DFT (r2SCAN) gives N2 Pr1 Ti1 (space group Pmmn, #59) a cell volume per atom of 14 A^3/atom.
DFT (r2SCAN) gives Ba3SrLu2Bi2O12 (space group P-4m2) a cell volume per atom of 15 A^3/atom.
HSEsol predicts that Ag2 Cu1 P1 Te4 (space group I-4, #82) has a cell volume per atom of 28 A^3/atom.
OFR2 gives Co4 Fe3 Ge1 (space group P4/mmm, #123) a cell volume per atom of 11 A^3/atom.
r2SCAN+D4 predicts that F3 Sb1 (space group Ama2, #40) has a cell volume per atom of 16 A^3/atom. In experiments on F3 Sb1 (Ama2), the volume is 16.76 Å³/atom (diffraction).
r2SCANh predicts that Cu2 Se3 Si1 Te1 Zn1 (space group Cm, #8) has a cell volume per atom of 22 A^3/atom.
DFT (r2SCAN) gives Gd4 Te7 (space group Pban, #50) a cell volume per atom of 31 A^3/atom.
DFT (r2SCAN) predicts that B2 Fe5 Y1 (space group P4/mmm, #123) has a cell volume per atom of 13 A^3/atom.
r2SCAN+rVV10 gives perovskite BaZrS3 (space group Pnma) a cell volume per atom of 25 A^3/atom.
hybrid DFT (HSE06) predicts that Mg2 O1 Se1 (space group Pmmn, #59) has a cell volume per atom of 15 A^3/atom.
DFT (r2SCAN) predicts that Ba3 O12 Sr1 W2 Zn2 (space group R3m, #160) has a cell volume per atom of 13 A^3/atom.
DFT (r2SCAN) predicts that Bi1 Pd1 S1 (space group P2<sub>1</sub>3, #198) has a cell volume per atom of 21 A^3/atom.
DFT (r2SCAN) predicts that Ag2 P1 Pd6 (space group Fm-3m, #225) has a cell volume per atom of 16 A^3/atom.
DFT (r2SCAN) gives Cu1 Gd1 Mg2 (space group Cmcm, #63) a cell volume per atom of 22 A^3/atom.
DFT (r2SCAN) predicts that WC-type RuB has a cell volume per atom of 10 A^3/atom.
DFT (r2SCAN) gives Zr4ZnGa3 (space group Pmm2) a cell volume per atom of 19 A^3/atom.
DFT (r2SCAN) predicts that orthorhombic IrSi has a cell volume per atom of 14 A^3/atom. In the lab, it shows a volume of 13.99 Å³/atom (diffraction).
r2SCAN+rVV10 predicts that Ag1 Cd1 In1 Se3 (space group I-42d, #122) has a cell volume per atom of 28 A^3/atom.
r2SCAN+rVV10 predicts that rhombohedral Bi<sub>2</sub>Te<sub>3</sub> (space group R-3m, #166) has a cell volume per atom of 35 A^3/atom. Measurements on Bi2Te3 (R-3m) find a volume of 33.95 Å³/atom (diffraction).
r2SCAN+rVV10 gives Ca3 Pb1 Se4 (space group Pm-3m, #221) a cell volume per atom of 27 A^3/atom.
DFT (r2SCAN) gives Ba3 O6 Sb2 (space group P-1, #2) a cell volume per atom of 20 A^3/atom. In the lab, it shows a volume of 20.26 Å³/atom (diffraction).
r2SCAN+rVV10 predicts that Sb2 Sc5 (space group Cmcm, #63) has a cell volume per atom of 23 A^3/atom.
HSE06+D3 gives I3 Li1 Pb1 (space group Cmc2<sub>1</sub>, #36) a cell volume per atom of 37 A^3/atom.
DFT (r2SCAN) predicts that LiFeSi (space group Pmmn) (no spin) has a cell volume per atom of 13 A^3/atom.